DFT results

Q: What does MACE-MPA-0 (machine-learned potential) give for ScCu2InO4 [C2/m] (remark: without LO-TO splitting)?
A: The highest-frequency Γ mode without LO–TO splitting is 635 cm⁻¹.

Task: estimate the GFN1-xTB (tight binding) result for Bi2Te3 [#166] (under biaxial strain of +1.2% in the (0001) plane) (remark: without LO-TO splitting).
Answer: highest-frequency Γ mode without LO–TO splitting 172 cm⁻¹
Measurements on unstrained Bi2Te3 (tetradymite, R-3m) find a highest zone-centre phonon of 134 cm⁻¹ (Raman spectroscopy).

Q: What does DFT (PBEsol) give for LaLuO3 [#11] (remark: without LO-TO splitting)?
A: The highest-frequency Γ mode without LO–TO splitting is 555 cm⁻¹.

Task: estimate the PW91 result for WRu [P4/mmm] (remark: without LO-TO splitting).
Answer: highest-frequency Γ mode without LO–TO splitting 199 cm⁻¹

Q: What does rigid-ion Morse (force field) give for Ge3Mg2O8 [#186] (remark: without LO-TO splitting)?
A: The highest-frequency Γ mode without LO–TO splitting is 915 cm⁻¹.

Q: What does PET-OMat-S (machine-learned potential) give for CuIr2 [#123] (remark: without LO-TO splitting)?
A: The highest-frequency Γ mode without LO–TO splitting is 294 cm⁻¹.

Q: What does SevenNet-0 (machine-learned potential) give for Pb2HfTiO6 [P4/mmm] (remark: without LO-TO splitting)?
A: The highest-frequency Γ mode without LO–TO splitting is 715 cm⁻¹.

Q: What does SevenNet-l3i5 (machine-learned potential) give for Ge2NiRu [#123] (remark: without LO-TO splitting)?
A: The highest-frequency Γ mode without LO–TO splitting is 198 cm⁻¹.

Task: estimate the PBE+D3(BJ) result for Ga2SeS [P-6m2] (-1% biaxial strain in the (0001) plane) (remark: without LO-TO splitting).
Answer: highest-frequency Γ mode without LO–TO splitting 347 cm⁻¹
In the lab, unstrained GaSe0.5S0.5 (alloy, layered hexagonal, P63/mmc) shows a highest zone-centre phonon of 340 cm⁻¹ (Raman spectroscopy).

Q: What does Tersoff (force field) give for Ge2Si [#44] (remark: without LO-TO splitting)?
A: The highest-frequency Γ mode without LO–TO splitting is 443 cm⁻¹.

Q: What does DFT-LDA give for InBAsSb [R3m] (remark: without LO-TO splitting)?
A: The highest-frequency Γ mode without LO–TO splitting is 611 cm⁻¹.

Task: estimate the r2SCAN meta-GGA result for cubic Ag2O (remark: without LO-TO splitting).
Answer: highest-frequency Γ mode without LO–TO splitting 550 cm⁻¹
Experimentally, it has a highest zone-centre phonon of 540 cm⁻¹ (powder, 300 K, far-infrared absorption).

Q: What does DFT (PBEsol) give for Ge2W [#139] (at a pressure of 1.5 GPa) (remark: without LO-TO splitting)?
A: The highest-frequency Γ mode without LO–TO splitting is 272 cm⁻¹.

Q: What does DFT (PBEsol) give for ordered Ta0.5Nb0.5N [#44] (remark: without LO-TO splitting)?
A: The highest-frequency Γ mode without LO–TO splitting is 595 cm⁻¹.

Task: estimate the DFT (PBEsol) result for wurtzite CdO (remark: without LO-TO splitting).
Answer: highest-frequency Γ mode without LO–TO splitting 436 cm⁻¹
In the lab, CdO (rocksalt, Fm-3m) shows a highest zone-centre phonon of 262 cm⁻¹ (infrared measurements).

Task: estimate the modified Tersoff (force field) result for Si [#12] (under biaxial strain of -0.8% in the (001) plane) (remark: without LO-TO splitting).
Answer: highest-frequency Γ mode without LO–TO splitting 611 cm⁻¹
As measured, unstrained Si (diamond cubic, Fd-3m) has a highest zone-centre phonon of 520 cm⁻¹ (single crystal, micro-Raman).